NiRu in No. 166, +1.2% (0001) biaxial strain by r2SCAN meta-GGA -> mean atomic volume 12.5 A^3/atom
BrClLiNa in No. 160, under uniaxial strain of -1.5% in the [0001] direction by DFT (PBE) (remark: doubtful) -> hole conductivity effective mass (directional harmonic mean) 1.052 m0
Cd6S3Se2Te in No. 156, -0.75% (0001) biaxial strain by DFT (PBE) -> mean atomic volume 28.4 A^3/atom
WSiGe in P3212 by DFT (PBEsol) -> mean atomic volume 14.1 A^3/atom
Ca2NbO6Ti in No. 123, at the lattice parameters of Sr2TiNbO6 by r2SCAN meta-GGA -> calculated Eg 0.00 eV
rutile-type ZrO2 in P42/mnm, +0.5% biaxial strain in the (001) plane by HSE06@PBE -> calculated Eg 5.59 eV; vs observed: unstrained ZrO2 (phase not stated): band gap = 5.8 eV
delafossite copper indium oxide, uniaxially strained by -3% along [0001], zero transverse strain by DFT (PBE) -> calculated direct band gap 0.818 eV
cadmoselite (cadmium selenide) by DFT (PBEsol) -> cell length a 4.296 angstrom, lattice constant c 7.012 angstrom, ρ 5.672 g/cm3, nearest-neighbor distance averaged over all atoms 2.629 angstrom, minimum first-shell distance around Cd 2.629 angstrom, distance from cadmium to the furthest atom in its first coordination sphere 2.634 angstrom; vs observed: a = 4.3 Å (hexagonal, point group 6mm, single crystal), density = 5.74 g/cm³ (300 K)
wurtzite zinc sulphide, hexagonal wurtzite as starting point by revTPSS (remark: doubtful: it includes the strain energy of another functional's geometry) -> ΔE relative to P63mc 0.21 meV/atom
MnVO3 in R-3, at 1.5 GPa by HSEsol -> largest atomic spin magnetic moment 4.014 μ_B
HfO8Zr3 in No. 38, under uniaxial strain of +1% in the [100] direction by DFT (PBEsol) -> mean atomic volume 11.1 A^3/atom
MoN3W2 in No. 190, +1% (11-20) biaxial strain by PET-MAD-S 1.6 (machine-learned potential) -> strain-induced change in total energy 3.530 meV/atom, mean in-plane stress σ∥ (positive = tensile) 5.735 GPa
CrNaSe2 in No. 12 by mBJ (remark: not the ground state) -> hole conductivity effective mass (directional harmonic mean) 0.537 m0, largest atomic spin magnetic moment 2.760 μ_B; vs observed: CrNaSe2 (R-3m): ordered moment = 2.3 μB (for Cr, neutron diffraction)
ZnHfSi2O7 in C2 by MACE-MPA-0 (machine-learned potential) -> lowest zone-center optical phonon frequency (negative if imaginary) -29.39 cm-1
Mg2Cd6S3Se5 in Cm, -2% biaxial strain in the (001) plane by MACE-MPA-0 (machine-learned potential) -> strain-induced change in total energy 4.243 meV/atom, mean in-plane stress σ∥ (positive = tensile) -1.218 GPa
MoO6Pb2Ti in No. 123, at the lattice parameters of Ba2TiMoO6 by DFT (PBEsol) -> calculated Eg 0.00 eV
FePd in No. 12 by DFT (PBEsol) -> N(E) within ~0.2 eV of EF 0.662 states/eV per atom, mean Fermi velocity ⟨vF⟩ 3.777 10⁵ m/s, spin polarisation near the Fermi level -59.44 %, largest atomic spin magnetic moment 2.864 μ_B; vs observed: FePd (CuAu (L1_0) type, ordered, P4/mmm): ordered moment = 2.9 μB (for Fe, extrapolated to 0 K, neutron diffraction and magnetization)
InO6Sc3 in No. 146, +2% (0001) biaxial strain by DFT (PBE) -> strain-induced change in total energy 9.635 meV/atom, mean in-plane stress σ∥ (positive = tensile) 6.414 GPa
rock salt chromium mononitride in No. 225 by DFT (PBE) (remark: not the ground state) -> mean atomic volume 8.9 A^3/atom; vs observed: volume = 8.92 Å³/atom (diffraction)
N3NbTa5 in No. 8, +2% (001) biaxial strain by DFT-LDA -> calculated Eg 0.00 eV
Au5CuSn6 in No. 164 by MS2 -> N(E) within ~0.4 eV of EF 0.322 states/eV per atom
Nb5Mn5Si6 in P31m by PET-OMat-S (machine-learned potential) -> K0 158 GPa
CN3Zr6 in No. 146, under uniaxial strain of +2.25% in the [0001] direction by DFT (PBE) -> mean atomic volume 14.9 A^3/atom
CsSe6Te2 in No. 166 by rSCAN (remark: doubtful: it includes the strain energy of another functional's geometry) -> ΔEf -0.08 eV atom⁻¹